Comparing methods with experiment: bulk modulus

α-Zn3V2O8: calculated: r2SCAN+U 131 GPa; r2SCAN+rVV10 135 GPa; r2SCAN+D4 133 GPa; r²SCAN 131 GPa | expt.: 115 GPa (powder, high-pressure XRD to 15 GPa); 120 GPa (kagome staircase, orthorhombic, XRD under pressure)
Er2Si4CN6 (P21/c): calculated: r²SCAN 182 GPa | expt.: 163 GPa (nitridocarbidosilicate, powder, high-pressure experiment)
EuTiO3 (Pm-3m): calculated: PBE 177 GPa; r²SCAN 196 GPa; HSE06 196 GPa; LDA 211 GPa; BEEF-vdW 171 GPa | expt.: 180.9 GPa (cubic perovskite, powder, 300 K, high-pressure x-ray diffraction)
chalcopyrite-type ZnSnP2: calculated: r²SCAN 74 GPa; PBE 64.9 GPa; LDA 78.1 GPa; HSE06 72.6 GPa; PBE0 74 GPa | expt.: 69.4 GPa (chalcopyrite, 298 K)
spinel CoFe2O4 (Fd-3m): calculated: r²SCAN 177 GPa; r2SCAN+U 183 GPa | expt.: 179.4 GPa (inverse spinel, 298 K, reciprocal of compressibility)
GdB4 (P4/mbm): calculated: PBE 174 GPa | expt.: 177.2 GPa (powder, 295 K, diamond-cell XRD to 10 GPa)
hexagonal close-packed Os: calculated: PBEsol, Reuss's bound at 300 K, on the crystal relaxed again in that 423 GPa; PBE0 460 GPa; rev-vdW-DF2 413 GPa; r²SCAN 431 GPa; LDA 451 GPa | expt.: 395 GPa (quasi-hydrostatic, helium pressure medium, high-pressure compression); 411 GPa (hcp, powder, 300 K, angle-dispersive XRD in diamond anvil cell)
C6Br6 (P21/c): calculated: r2SCAN+D3(BJ) 12 GPa; rVV10 16.9 GPa; PET-MAD-S 1.6+D3(BJ) (machine-learned potential) 13.08 GPa | expt.: 9.1 GPa (experimental value quoted from Vaidya and Kennedy 1971)